Computed values

Task: estimate the LDA result for beta-gallium selenide.
Answer: theoretical largest E_g near the Fermi energy 0.771 eV and theoretical E_LUMO − E_HOMO 0.771 eV
Measurements on it find a band gap of 2.01 eV (295 K, photoluminescence peak).

Task: estimate the r2SCAN result for TaIrRh (P63/mmc, No. 194).
Answer: E_form -0.59 eV atom⁻¹

Task: estimate the HSE03 result for rock-salt chromium nitride (remark: not the ground state).
Answer: net magnetic moment μ 1.48 μ_B/atom

Task: estimate the HSE06 result for a (10-10)-oriented film of Ni2Zn2Ge (thickness t ≈ 14 Å (ordered-cell indices), Pt substitution at the outermost Ni sites).
Answer: density of electronic states g(E) within roughly 0.2 eV on either side of the Fermi level 0.310 states/eV per atom

Task: estimate the HSE12s result for the (11-20) surface of LaNiO6I (P312) (7.8 Å film).
Answer: net magnetic moment μ 0.07 μ_B/atom

Q: What does SevenNet-l3i5 (machine-learned potential) give for a neutral Mg antisite on the Ga site (MgGa) in Mg2Ga3AlO8 (R3m, No. 160) (28-atom simulation cell, with respect to the elemental phases)?
A: The ΔE_f is -0.02 eV.

Q: What does r2SCAN give for neutral H at an interstitial site (H_i) in MnFeBr4 (R-3m, No. 166) (24-atom supercell)?
A: The spin polarization near the Fermi level is -100 %, the total spin moment per cell is 35 μ_B and the largest on-site spin moment is 4.595 μ_B.

Q: What does MACE-MPA-0+D3(BJ) (machine-learned potential) give for chalcopyrite CuGaTe2 (I-42d)?
A: The average volume per atom is 27.1 Å3/atom.

Task: estimate the PET-MAD-S 1.6 (machine-learned potential) result for the (001) facet of Ca5Au2 (C2/c, No. 15) (3.8 Å thick layer).
Answer: surface energy 0.68 J/m2

Task: estimate the HSE06 result for a neutral vacant K site (VK) (site 1 of 2) in K3ZrTa2O9 (P-3m1, No. 164) (45-atom simulation cell, with respect to the elemental phases) (remark: doubtful: it includes the strain energy of another functional's geometry).
Answer: ΔE_f 5.44 eV

Q: What does HSE06 give for the (100) surface of NaHgPS4 (I-4) (9.5 Å film) (remark: doubtful: the cells may differ in a second way, such as a distortion that only some of them made, so their differences needn't come from the stated change)?
A: The theoretical min. direct gap is 3.552 eV.

Task: estimate the PET-OMat-S (machine-learned potential) result for a Sb substitutional on Se (SbSe) (next to 3 W) in TaW3S4Se4 (Pmm2, No. 25) (1 out of 8) (remark: doubtful: it includes the strain energy of another functional's geometry).
Answer: ΔE_sub 1.63 eV

Q: What does HSE06 give for MnAlTe4 (P2/m, No. 10)?
A: The theoretical VBM–CBM gap is 0.00 eV.

Q: What does MACE-MPA-0 (machine-learned potential) give for the (100) surface of CuBiS2 (Fdd2) (3.8 Å film)?
A: The surface energy is 0.10 J/m2.

Task: estimate the PBEsol result for the (10-11) facet of Sr6Rh2Ag (P-31m, No. 162) (9.5 Å thick layer).
Answer: theoretical VBM–CBM gap 0.00 eV

Q: What does HSE06 give for the (100) facet of Hf6MoAl (I4/mmm, No. 139) (4.5 Å thick layer)?
A: The theoretical VBM–CBM gap is 0.00 eV.

Task: estimate the mBEEF result for a Ni substitutional on Cr (NiCr) in Y2CrFe (R3m, No. 160) (1 out of 7) (remark: doubtful: it includes the strain energy of another functional's geometry).
Answer: ΔE_sub -0.87 eV

Q: What does HSE06 give for the (001) facet of alpha-silver metavanadate (10.6 Å thick layer)?
A: The conduction band minimum below the vacuum level is 4.46 eV.

Q: What does r2SCAN give for the (11-20) facet of Hf2CN4 (P-3m1, No. 164) (5.3 Å thick layer)?
A: The theoretical min. direct gap is 2.196 eV.

Q: What does r2SCAN give for Be17Zr2 (R-3m)?
A: The a is 7.511 Å and the cell parameter along the c axis is 10.97 Å.
Measurements on it find a = 7.538, c = 11.015 Å (Nb2Be17 type).

Task: estimate the r2SCAN+D3(BJ) result for the (10-10) facet of Ti6NO (P-31c, No. 163) (8.9 Å thick layer).
Answer: work function φ 3.18 eV

Q: What does rVV10 give for neutral H at an interstitial site (H_i) in TaMn2S6 (C2/m, No. 12) (27-atom simulation cell, with respect to the elemental phases)?
A: The ΔE_f is 0.20 eV.

Q: What does PBEsol+DMFT give for Ru2CuAl3 (P4/mmm, No. 123)?
A: The long-time d-shell moment in the paramagnet (maximum over sites) is 0.043 μ_B, the largest instantaneous d-shell magnetic moment is 1.355 μ_B and the mass enhancement factor is 1.082.

Q: What does LDA give for the (100) facet of TiMoCu (P4/nmm, No. 129) (6.2 Å thick layer) (remark: doubtful: it includes the strain energy of another functional's geometry)?
A: The surface energy is 3.03 J/m2.

Task: estimate the HSE06 result for the (100) surface of Zn2GaNO2 (Cmc21) (9.6 Å film).
Answer: surface energy 0.82 J/m2

Q: What does MS-PBEl give for Fe2Pt3 (Fdd2, No. 43)?
A: The net magnetic moment μ is 1.48 μ_B/atom.

Q: What does LDA give for a Si substitutional on Fe (SiFe) (4-fold site) in iron(II,III) oxide (I41/amd, No. 141) (1 out of 12)?
A: The density of electronic states g(E) within roughly 0.4 eV on either side of the Fermi level is 0.958 states/eV per atom, the spin polarization near the Fermi level is -29.88 %, the total spin moment per cell is 45.8 μ_B and the largest on-site spin moment is 3.767 μ_B.

Q: What does LDA give for a neutral H interstitial in α-NbO2 (I41/a) (48-atom cell, O-rich) (remark: doubtful: it includes the strain energy of another functional's geometry)?
A: The ΔE_f is 0.19 eV.

Q: What does PBEsol give for the (11-20) surface of Pt2NiCuAl6 (P3m1) (6.2 Å film)?
A: The density of electronic states g(E) within roughly 0.2 eV on either side of the Fermi level is 0.406 states/eV per atom.

Task: estimate the LAK result for Rb2TeBr4I2 (I4/m) (remark: doubtful: it includes the strain energy of another functional's geometry).
Answer: E_form -1.25 eV atom⁻¹

Task: estimate the PET-MAD-S 1.6 (machine-learned potential) result for a C substitutional on N (CN) (site 2 of 2) in Hf4ZnN3 (P63/mmc, No. 194) (1 out of 18).
Answer: ΔE_sub 1.14 eV

Task: estimate the r2SCAN result for a W substitutional on Pd (WPd) in palladium ditelluride (P-3m1, No. 164) (1 out of 9) (remark: doubtful: a missing or small moment may come from starting with too little spin, or none).
Answer: ΔE_sub 2.30 eV